At the r2SCAN+U level, orthorhombic CuGeO3 in Pmma shows a bulk modulus of 52 GPa. As measured, it has a bulk modulus of 39.5 GPa (orthorhombic, hydrostatic pressure medium, high-pressure X-ray diffraction).

According to PBEsol, LiFe3PdGa3Al2 in P4/nmm has a bulk modulus of 144 GPa.

At the r2SCAN level, TaFe3 in R-3m shows a bulk modulus of 181 GPa.

According to PBEsol, lanthanum chromium cobalt silicide (LaCrCoSi2) in #129 has a bulk modulus of 121 GPa.

At the r2SCAN+U level, FeMn2LaSr2O9 in #165 shows a bulk modulus of 182 GPa.

According to r2SCAN+rVV10, PtPdAgNa3Se4 in #31 has a bulk modulus of 44 GPa.

At the r2SCAN level, TlCu3Ti2Te5 in Cmcm shows a bulk modulus of 48 GPa.

According to r2SCAN, Ba3SeO6 in R-3 has a bulk modulus of 106 GPa.

At the r2SCAN+U level, SrMn7O8 in P3m1 shows a bulk modulus of 107 GPa.

According to r2SCAN, lead scandium oxide (PbSc2O2) in #139 has a bulk modulus of 75 GPa.

At the r2SCAN+rVV10 level, lithium scandium telluride (LiScTe2) in #164 shows a bulk modulus of 39 GPa.

According to r2SCAN+D4, cadmium aluminum bismuth selenide (CdAlBiSe) in #156 has a bulk modulus of 48 GPa.

At the r2SCAN+U level, manganese zirconium oxide (Mn2ZrO4) in #91 shows a bulk modulus of 142 GPa.

At the r2SCAN+U+rVV10 level, Co2Sr3O5Br2 in #68 shows a bulk modulus of 53 GPa.

According to r2SCAN+rVV10, barium scandium indium telluride (BaScInTe4) in #82 has a bulk modulus of 22 GPa.

At the r2SCAN+rVV10 level, potassium lead oxide (K2Pb2O3) in #199 shows a bulk modulus of 28 GPa.

According to r2SCAN, niobium nickel silicide (NbNiSi) in #62 has a bulk modulus of 222 GPa.

According to r2SCAN, rhenium carbide (Re2C) in #194 has a bulk modulus of 426 GPa. In experiments on it, the bulk modulus is 375 GPa (single crystal, single-crystal XRD under compression).

At the r2SCAN level, Ti4Fe3Zn5 in P-6m2 shows a bulk modulus of 125 GPa.

According to r2SCAN, AGS in #156 has a bulk modulus of 81 GPa. Experimentally, AgGaS2 (I-42d) has a bulk modulus of 60 GPa (isothermal, static compression).

At the r2SCAN+U level, titanium vanadium oxide (Ti2VO6) in #46 shows a bulk modulus of 175 GPa.

According to r2SCAN+rVV10, thallium indium aluminum selenide (TlIn3Al4Se8) in #2 has a bulk modulus of 35 GPa.

According to r2SCAN, VFe2Ir in F-43m has a bulk modulus of 218 GPa.

At the r2SCAN level, magnesium zinc oxide (Mg2ZnO3) in #164 shows a bulk modulus of 175 GPa.